Within DFT (PBE), ordered CdS₀.₅Se₀.₅ (R-3m, rhombohedral) is found to have a volume of 22.1 Å³/atom.

zinc-blende aluminum phosphide was studied in revPBE+D3, where its volume equals 20.5 Å³/atom.

Within DFT (PBEsol), LiO₂V (R-3m, rhombohedral) is found to have a volume of 8.2 Å³/atom.

Within DFT-LDA, 2H-SnS2 (P-3m1) is found to have a volume of 21.7 Å³/atom.

Within PET-OMAD-S (machine-learned potential), Co₃O₆PdPt₂ (C2/m, monoclinic) is found to have a volume of 10.1 Å³/atom.

Within SevenNet-l3i5+D3(BJ) (machine-learned potential), Ca₂HfO₆Sn (P2₁/c, monoclinic) is found to have a volume of 12.7 Å³/atom.

Within DFT (PBE), Sn2CGe (P3m1) is found to have a volume of 22.6 Å³/atom.

Within SevenNet-l3i5 (machine-learned potential), AsO₅Sb (C2/c, monoclinic) is found to have a volume of 14.0 Å³/atom. When AsO5Sb (P212121) is measured, the volume is 14.04 Å³/atom (diffraction).

Within DFT (PBEsol), Zr2SnGeO8 (P2/m) is found to have a volume of 11.8 Å³/atom.

Within PET-OMat-S+D3(BJ) (machine-learned potential), AlGa₂In₃S₃Se₃ (Cm, monoclinic) is found to have a volume of 25.2 Å³/atom.

Within PBE+D3(BJ), ordered Sn₀.₅Ge₀.₅O₂ (I4₁md, tetragonal) is found to have a volume of 11.2 Å³/atom.

Within PET-OMat-S+D3(BJ) (machine-learned potential), Br₁₁Cs₄HfIZr (Cm, monoclinic) is found to have a volume of 36.6 Å³/atom.

Within DFT-LDA, wurtzite AlN (P63mc) is found to have a volume of 10.1 Å³/atom. As measured, it has a volume of 10.43 Å³/atom (diffraction).

AlGa₂In₂P₅ (R3m, rhombohedral) was studied in DFT (PBEsol), where its volume equals 22.2 Å³/atom.

Within SevenNet-0 (machine-learned potential), Mo₂TaW₂ (I4/mmm, tetragonal) is found to have a volume of 16.6 Å³/atom.

Within SevenNet-l3i5 (machine-learned potential), Ge2Si3 (C2/m) is found to have a volume of 21.7 Å³/atom.

Within PET-MAD-S 1.6 (machine-learned potential), sodium bismuthide (Na₃Bi) (Fm-3m, cubic) is found to have a volume of 27.4 Å³/atom.

ordered Ta₀.₅Nb₀.₅C (P-6m2, hexagonal) was studied in PET-OMat-S (machine-learned potential), where its volume equals 11.7 Å³/atom.

Within DFT (PBEsol), HfTi2Nb3C3N3 (Cm) is found to have a volume of 10.6 Å³/atom.

Cu₂Si₂Th (P4/nmm, tetragonal) was studied in r2SCAN meta-GGA, where its volume equals 16.6 Å³/atom.

NaCl-type strontium sulfide was studied in DFT-LDA, where its volume equals 26.0 Å³/atom. As measured, SrS (Fm-3m) has a volume of 27.27 Å³/atom (diffraction).

diamond-cubic germanium (Fd-3m, cubic) was studied in DFT (PBE), where its volume equals 24.7 Å³/atom. Measurements on it find a volume of 22.64 Å³/atom (298 K, diffraction).

Bi₇PdPt₃Sb (R3, rhombohedral) was studied in DFT (PBE), where its volume equals 26.2 Å³/atom.

AlAsInSb (P3m1, trigonal) was studied in DFT (PBEsol), where its volume equals 28.5 Å³/atom.